| Crystal | Space group | System | Functional | Remark | Result | experimental value |
|---|---|---|---|---|---|---|
| tetragonal In₂CuNi | P4/mmm | - | PBE | - | cell length a 3.221 Å; unit cell dimension c 6.365 Å; mass density 8.847 g/cm3; mean distance to the closest neighbouring atom 2.763 Å; average distance between In and its 14 nearest neighbours 2.963 Å | - |
| zinc-blende InSb | F4̄3m | - | PBE+D3(BJ) | - | B_0 44 GPa | bulk modulus 46.9 GPa (298 K, adiabatic) |
| beta-HgS (110) surface | - | thickness t = 18.7 Å | PBE+D3 | doubtful: it includes the strain energy of another functional's geometry | surface energy γ 0.40 J m⁻² | - |
| cotunnite-type CaH2 | Pnma | (010) surface, 3.5 Å film | HSE06 | - | valence band maximum below the vacuum level 5.78 eV | - |
| orthorhombic FeMn₂O₆ | Cmce | - | LDA | not the ground state | calculated bandgap 0.00 eV | - |
| monoclinic ZrHf₄C₅ (110) surface | C2/m | thickness t = 6.2 Å | r2SCAN | - | density of states within about 0.2 eV of the Fermi energy 0.214 states/eV per atom | - |
| rhombohedral Ni₃S₂ (101̄1) surface | - | thickness t = 12.2 Å | PET-OMat-S (machine-learned potential) | - | surface energy γ 0.70 J m⁻² | - |
| monoclinic Ga₃Al₃In₂As₈ | C2 | - | PET-OMat-S (machine-learned potential) | - | B_0 59 GPa | - |
| TiVGe4 | F222 | (110) surface, 8.5 Å film | optB88-vdW | - | vacuum work function 4.01 eV | - |
| thortveitite-type In₂Ge₂O₇ (110) surface | C2/m | thickness t = 15.7 Å | PBEsol | - | surface energy γ 0.96 J m⁻² | - |
| A15 GaMo₃ | - | neutral gallium vacancy, Ga-rich limit, 32-atom supercell | PET-OMat-S (machine-learned potential) | - | formation enthalpy 3.22 eV | - |
| rhombohedral Cu₄Pt (101̄1) surface | R3̄m | thickness t = 4.5 Å | PBEsol | - | surface energy γ 1.93 J m⁻² | - |
| orthorhombic CuSeS | Pmn2₁ | - | PET-OMAD-S (machine-learned potential) | - | B_0 84 GPa | - |
| NaHS | P21/m | - | HSE06 | - | calculated largest gap near E_F 4.487 eV; calculated energy gap between occupied and unoccupied states 4.487 eV | - |
| monoclinic SnGeSe₂ | P2₁/m | atomically thin sheet, 1L | rev-vdW-DF2 | - | mean distance to the closest neighbouring atom 2.633 Å; thickness between the outermost atoms 8.428 Å; cell length a 4.056 Å; b-axis lattice constant 4.443 Å | - |
| hexagonal ScLa₇ | P6̄m2 | - | vdW-DF-C09 | doubtful: it includes the strain energy of another functional's geometry | ΔE_mix vs. P63/mmc Sc and P63/mmc La 16.00 meV/atom | - |
| orthorhombic Ga₂Li₂TeSe₃ | Fmm2 | - | PBEsol | - | arithmetic mean of the Voigt and Reuss shear moduli 15.23 GPa; polycrystalline Young's modulus (Hill) 40.44 GPa; maximum zone-centre vibrational frequency of the computational cell 370.9 cm-1; alloy formation enthalpy from the P4̄m2 parent compounds LiGaSe₂ and LiGaTe₂ 6.936 meV/atom; polycrystalline Poisson's ratio ν (Hill average) 0.328; polycrystalline longitudinal elastic wave velocity v_l 3.671 km s⁻¹ | - |
| orthorhombic Sn₂S₃Se (110) surface | Imm2 | thickness t = 10.5 Å | PBEsol | - | mean distance to the closest neighbouring atom 2.547 Å; film thickness measured between the outermost atomic centers 8.613 Å; minimum distance between any two atoms 2.475 Å | - |
| AlGaN2 | Cm | - | PBE | - | mass density 4.627 g/cm3; mean distance to the closest neighbouring atom 1.917 Å; cell length a 5.493 Å; b-axis lattice constant 9.510 Å; unit cell dimension c 5.140 Å; conventional unit-cell parameter β 90.00 ° | - |
| δ-HfN | - | neutral hafnium vacancy, 54-atom simulation cell | PBEsol | doubtful | density of states within about 0.4 eV of the Fermi energy 0.245 states/eV per atom | - |
| monoclinic MoW₂GeSi₅ (010) surface | Cm | thickness t = 9.1 Å | PBEsol | - | density of states within about 0.2 eV of the Fermi energy 0.531 states/eV per atom | - |
| beta-cristobalite SiO₂ | I4̄2d | nitrogen substituting for oxygen, sublattice concentration 1/16 | r2SCAN | - | calculated largest gap near E_F 3.762 eV; calculated energy gap between occupied and unoccupied states 1.735 eV | undoped SiO2 (phase not stated): band gap 9.0 eV (indirect) |
| rhombohedral WS₂ | - | - | rev-vdW-DF2 | - | volume 18.1 Å³ per atom | volume 17.74 Å³/atom (diffraction) |
| InGaSbAs | R3m | - | PBE+D3(BJ) | doubtful: it includes the strain energy of another functional's geometry | enthalpy of formation -0.14 eV/atom | - |